First-principles data

formula, symmetry, case, method, volume per atom [Å³/atom], observed
bcc Ba, -, -, LDA, 54.1, "volume 62.50 Å³/atom (5 K, diffraction)"
MoGaB4, Immm, -, GGA-PBEsol, 8.9, -
Mg2Cd2SeTe3, Fmm2, -, optPBE-vdW, 33.6, -
RbCa2Cl5, Immm, at 4.5 GPa, LDA, 22.5, -
KMg2InSe2S2, Fmm2, -, HSE06, 27.7, -
RbNaZn2Bi2, P-3m1, -, GGA-PBEsol, 29.4, -
Ti2ZnN, P63/mmc, uniaxial strain ∥ [1-100]: +2.4%, r2SCAN+rVV10, 13.1, -
LiNO3, R-3c, -, GGA-PBEsol, 9.5, -
Al4SiC4, P63mc, +1.5% biaxial strain in the (0001) plane, HSE06, 11.4, "unstrained Al4SiC4 (P63mc): volume 11.20 Å³/atom (298 K, diffraction)"
TaNb2Mo2Rh, I4mm, -, GGA-PBEsol, 16.1, -
ordered Mg0.5Cd0.5Se, R3m, -, GGA-PBEsol, 27.2, -
HfZrCSe, R3m, -, vdW-DF-cx, 15.8, -